Simulation summary

Y2SnC (space group P6_3/mmc) / PBEsol / formation energy from the elements -0.61 eV/atom
TaFeNi2 (space group P4/mmm) / HSE06 (remark: doubtful: the cell isn't fully relaxed) / formation energy from the elements -0.04 eV/atom
NbCr3C2N2 (space group C2/m) / PBEsol / DOS within ~0.2 eV of EF 0.328 states/eV per atom
Hf2Zr2CN3 (space group P3m1) / r2SCAN / atomic volume 12.0 Å3/atom
A7 P (space group R-3m) / r²SCAN+D3(BJ) / unit-cell parameter a 3.440 angstrom / length of lattice vector c 9.044 angstrom / ρ 3.330 g/cm³ / mean distance to the closest neighbouring atom 2.287 angstrom / shortest P–X distance (X in the first shell) 2.287 angstrom / longest P–X distance (X = first-shell neighbor) 2.287 angstrom [measured: P (P4 molecular solid): density = 1.82 g/cm³ (298 K)]
C3H9ClSi (space group P2_1/m), +2% equibiaxial strain in (100) / HSE12s / calculated band-gap energy 7.27 eV
HfCo2Sn (space group P42/mmc) / PET-OMat-S (machine-learned potential) / transverse sound velocity vt of the polycrystalline aggregate 2.361 km/s / Debye temperature from elastic wave velocities 314.2 K
TiCr2Pd9 (space group P4/mmm) / r2SCAN / C13 143.0 GPa / C33 225.5 GPa / C44 95.03 GPa / highest spin moment of any atom 3.452 μ_B / νH 0.325 / isotropic aggregate VP 5.023 km/s
ZrPdGe (space group P6_3mc) / LDA (remark: doubtful: it includes the strain energy of another functional's geometry) / energy relative to the Pnma phase 96.16 meV/atom
Heusler MnCo2Si (space group Fm-3m), -0.8% biaxial strain in the (001) plane / SCAN / net magnetic moment μ 1.25 μ_B/atom [measured: unstrained MnCo2Si (L2_1 Heusler, Fm-3m): saturation moment per atom = 1.242 μB (5 K, SQUID magnetometry)]
ZrMo2O8 (space group P-3m1) / HSE06+D3 / calculated band-gap energy 4.74 eV
MgCuNiIn (space group F-43m) / rSCAN / atomic volume 14.9 Å3/atom